Simulation summary

## SrPbSe2 in P4/mmm, tetragonal
LAK results
average volume per atom: 31.5 Å3/atom

## MgZn2CdS2Se2 in Pm, monoclinic
HSE06 hybrid DFT results
polycrystalline longitudinal sound velocity: 4.617 km/s
shear sound speed (polycrystalline): 2.338 km/s
Debye characteristic temperature from elastic data: 272.0 K

## MgS2 in Pnnm, orthorhombic
r2SCAN meta-GGA results
Debye characteristic temperature from elastic data: 467.6 K

## InGa2SbAs2 in Cm, monoclinic
DFT (PBEsol) results
formation enthalpy: -0.20 eV atom⁻¹

## TaTiNb4Si4 in P4/m, tetragonal
HSE03 results
density of states within about 0.4 eV of the Fermi energy: 0.411 states/eV per atom

## Mg3Ir2RhSn3 in P-62m, hexagonal, constrained to the Mg3Ir2RhGa3 lattice
HSE06 hybrid DFT results
computed band gap: 0.00 eV

## LiSrP in P4/nmm, tetragonal
PET-OMat-S (machine-learned potential) results
remark: without LO-TO splitting
highest Γ-point phonon frequency: 409 cm-1

## RuCo3 in R-3m, rhombohedral
HSE06 hybrid DFT results
magnetic moment per atom: 1.76 μB per atom

## normal spinel magnesium orthostannate in Fd-3m, cubic
r2SCAN meta-GGA results
average volume per atom: 11.2 Å3/atom

## In2SeMoO8 in Cmmm
r²SCAN+D3(BJ) results
average volume per atom: 11.9 Å3/atom

## tungsten dioxide (WO2) in Fm-3m, cubic
PET-OMat-S (machine-learned potential) results
lowest optical-branch frequency at the BZ center (negative for an imaginary mode): 411.4 cm-1

## Ge2SSeTe2 in Pm, monoclinic
HSE06 hybrid DFT results
remark: doubtful: it includes the strain energy of another functional's geometry
formation enthalpy: -0.06 eV atom⁻¹

## RhPdO2 delafossite, uniaxial strain ∥ [11-20]: -3%
PBEsol+DMFT results
computed band gap: 0.00 eV
measured: unstrained RhPdO2 (R-3m): band gap 0 eV (metallic, no gap)

## AsP in P-3m1, trigonal
optB88-vdW results
density of states within about 0.4 eV of the Fermi energy: 0.130 states/eV per atom

## D022-Mn3Ga
DFT-LDA results
magnetic moment per atom: 0.29 μB per atom
measured: saturation moment per atom 0.26 μB (D022)

## Ca3PbTe2Br4 in Pm, monoclinic
TASK results
electron effective mass m*: 0.56 mₑ

## Zr4CN3 in R-3m, rhombohedral, applied [0001]–[1-100] shear of +3%
r2SCAN meta-GGA results
lowest optical-branch frequency at the BZ center (negative for an imaginary mode): 116.2 cm-1

## ZnTlAlSe3Te in P1, triclinic, biaxial ε∥ = -1%, (001) plane
r2SCAN meta-GGA results
lowest optical-branch frequency at the BZ center (negative for an imaginary mode): 55.73 cm-1

## Ti10CdIn in C2/m, -1% uniaxial strain along [100]
HSE12 results
computed band gap: 0.00 eV

## Heusler FeCo2Ge in Fm-3m
HSE06 hybrid DFT results
lowest optical-branch frequency at the BZ center (negative for an imaginary mode): 206.7 cm-1

## ScPdCu2Ni2 in Imm2, orthorhombic
r2SCAN meta-GGA results
density of states within about 0.4 eV of the Fermi energy: 0.744 states/eV per atom
highest Γ-point phonon frequency of the simulation cell: 360.4 cm-1
enthalpy of mixing ΔH_mix from the F-43m end members ScPdNi4 and ScPdCu4: -10.26 meV atom⁻¹

## SrMg2O3 in Immm, orthorhombic
PET-OMAD-S (machine-learned potential) results
average volume per atom: 12.2 Å3/atom

## Ba2Ag2S2Se in C2/m, monoclinic
DFT (PBEsol) results
hole effective mass (harmonic mean over directions): 0.717 mₑ
arithmetic mean of the Voigt and Reuss shear moduli: 19.88 GPa
isotropic Young's modulus in the Voigt–Reuss–Hill (VRH) scheme: 51.95 GPa
Poisson's ratio from the Hill-averaged bulk and shear moduli: 0.306
polycrystalline longitudinal sound velocity: 3.594 km/s

## NiRu3Cu8 in P-3m1, trigonal, constrained to the Co3NiCu8 lattice
HSE06 hybrid DFT results
density of states within about 0.4 eV of the Fermi energy: 0.386 states/eV per atom

## KSrSb in P4/nmm, tetragonal
AM05 results
average volume per atom: 43.3 Å3/atom

## Mg2Hg4Se5S in Cm, monoclinic, biaxial ε∥ = -0.75%, (100) plane
SevenNet-l3i5 (machine-learned potential) results
remark: without LO-TO splitting
highest Γ-point phonon frequency: 316 cm-1

## Sr2Ag2S2Se in C2/m, monoclinic
PET-OMat-S (machine-learned potential) results
compression modulus: 45 GPa

## Hg4STeSe2 in Cm, monoclinic
DFT-LDA results
computed band gap: 0.00 eV

## CuZnAl4 in I41/amd, tetragonal
SevenNet-0 (machine-learned potential) results
formation enthalpy: -0.08 eV atom⁻¹

## CeCuOTe in P4/nmm, tetragonal
DFT (PBEsol) results
lowest optical-branch frequency at the BZ center (negative for an imaginary mode): 47.53 cm-1

## HfRuRhIn in F-43m, cubic
DFT (PBEsol) results
density of states within about 0.2 eV of the Fermi energy: 0.121 states/eV per atom
arithmetic mean of the Voigt and Reuss shear moduli: 99.79 GPa
isotropic Young's modulus in the Voigt–Reuss–Hill (VRH) scheme: 257.1 GPa
second-order elastic constant C11: 318.4 GPa
second-order elastic constant C12: 144.6 GPa
second-order elastic constant C44: 109.4 GPa

## Cu3Au-type HfIr3
r²SCAN+rVV10 results
average volume per atom: 15.2 Å3/atom
measured: volume 15.23 Å³/atom (diffraction)